First-principles data

formula	space group	measured	theory	result
Cd2La2Sb2N	No. 139	-	HSE06	C33 121.8 GPa; C44 23.85 GPa; Voigt-Reuss-Hill Poisson ratio ν_VRH 0.272; isotropic aggregate V_P 3.776 km/s; polycrystalline transverse sound velocity 2.112 km/s; Θ_D (elastic) 237.2 K
YZrCu2Al2	No. 187	-	HSE06	C33 129.4 GPa; C44 59.98 GPa; Voigt-Reuss-Hill Poisson ratio ν_VRH 0.235; isotropic aggregate V_P 5.642 km/s; polycrystalline transverse sound velocity 3.320 km/s; Θ_D (elastic) 413.6 K
BaGa4Al3	No. 123	-	PBEsol	C33 128.1 GPa; C44 44.59 GPa; Voigt-Reuss-Hill Poisson ratio ν_VRH 0.246; isotropic aggregate V_P 4.657 km/s; polycrystalline transverse sound velocity 2.702 km/s; Θ_D (elastic) 323.0 K
V2Pt3Ir3	P-6m2	-	PBEsol	C33 567.4 GPa; C44 122.0 GPa; Voigt-Reuss-Hill Poisson ratio ν_VRH 0.305; isotropic aggregate V_P 5.207 km/s; polycrystalline transverse sound velocity 2.758 km/s; Θ_D (elastic) 380.9 K
Rb2TaNbO6	No. 160	-	PBEsol	C33 244.4 GPa; C44 31.52 GPa; Voigt-Reuss-Hill Poisson ratio ν_VRH 0.363; isotropic aggregate V_P 5.059 km/s; polycrystalline transverse sound velocity 2.343 km/s; Θ_D (elastic) 332.0 K
TiTaCSe2	No. 156	-	rVV10	C33 76.52 GPa; C44 12.12 GPa; Voigt-Reuss-Hill Poisson ratio ν_VRH 0.277
Li3NbO4	I-42m	-	PBEsol	C33 84.03 GPa; C44 46.72 GPa; Voigt-Reuss-Hill Poisson ratio ν_VRH 0.285; isotropic aggregate V_P 5.664 km/s; polycrystalline transverse sound velocity 3.107 km/s; Θ_D (elastic) 459.4 K
Ca3Sr3As4P2	No. 189	-	PBEsol	C33 76.28 GPa; C44 31.34 GPa; Voigt-Reuss-Hill Poisson ratio ν_VRH 0.252; isotropic aggregate V_P 4.733 km/s; polycrystalline transverse sound velocity 2.724 km/s; Θ_D (elastic) 300.7 K
Mg2Sc2Rh3	R-3m	-	PBEsol	C33 148.6 GPa; C44 37.52 GPa; Voigt-Reuss-Hill Poisson ratio ν_VRH 0.324; isotropic aggregate V_P 5.053 km/s; polycrystalline transverse sound velocity 2.577 km/s; Θ_D (elastic) 331.2 K
tetragonal rutile SnO2	-	C33 449.6 GPa (cassiterite (rutile structure), 298 K), C44 103.7 GPa (single crystal), Poisson's ratio 0.291 (polycrystal, 293 K), longitudinal speed of sound 7.046 km/s (single crystal, Voigt-Reuss-Hill average of ultrasonic elastic constants), transverse speed of sound 3.4 km/s (cassiterite, mean value for mineral), Debye temperature 563 K (rutile)	r²SCAN	C33 436.2 GPa; C44 100.0 GPa; Voigt-Reuss-Hill Poisson ratio ν_VRH 0.295; isotropic aggregate V_P 7.033 km/s; polycrystalline transverse sound velocity 3.794 km/s; Θ_D (elastic) 548.5 K
GaBP2	No. 115	-	WC	C33 230.0 GPa; C44 95.98 GPa; Voigt-Reuss-Hill Poisson ratio ν_VRH 0.224; hardness (Vickers, empirical estimate) 12.10 GPa; isotropic aggregate V_P 7.741 km/s; polycrystalline transverse sound velocity 4.617 km/s
Sr3Cu2Mg2P4	No. 164	-	PBEsol	C33 104.3 GPa; C44 46.79 GPa; Voigt-Reuss-Hill Poisson ratio ν_VRH 0.211; isotropic aggregate V_P 5.657 km/s; polycrystalline transverse sound velocity 3.425 km/s; Θ_D (elastic) 407.4 K
K2MgI4	No. 139	-	PBEsol	C33 27.75 GPa; C44 3.34 GPa; isotropic aggregate V_P 2.517 km/s
BaPb2MgO	P4/mmm	-	HSE06	C33 125.0 GPa; C44 15.17 GPa; Voigt-Reuss-Hill Poisson ratio ν_VRH 0.277; isotropic aggregate V_P 3.246 km/s; polycrystalline transverse sound velocity 1.802 km/s; Θ_D (elastic) 198.7 K
Sc2AlN3	No. 164	-	r²SCAN	C33 504.9 GPa; C44 149.7 GPa; Voigt-Reuss-Hill Poisson ratio ν_VRH 0.217; isotropic aggregate V_P 10.19 km/s; polycrystalline transverse sound velocity 6.127 km/s; Θ_D (elastic) 924.6 K
ZnInAsTe	No. 160	-	PBEsol	C33 97.10 GPa; C44 20.57 GPa; Voigt-Reuss-Hill Poisson ratio ν_VRH 0.300; isotropic aggregate V_P 3.898 km/s; polycrystalline transverse sound velocity 2.085 km/s; Θ_D (elastic) 228.0 K